CsCuNpS3 (Cmcm): calculated and measured properties

Volume: calculated: DFT (PBEsol) 24.88 Å³/atom; MACE-MPA-0 (machine-learned potential) 26.96 Å³/atom; DFT (LDA) 23.86 Å³/atom; DFT (r2SCAN) 26.57 Å³/atom; r2SCAN+rVV10 25.86 Å³/atom; CHGNet 0.3.0 (machine-learned potential) 26.17 Å³/atom | expt.: 25.55 Å³/atom (100 K, diffraction)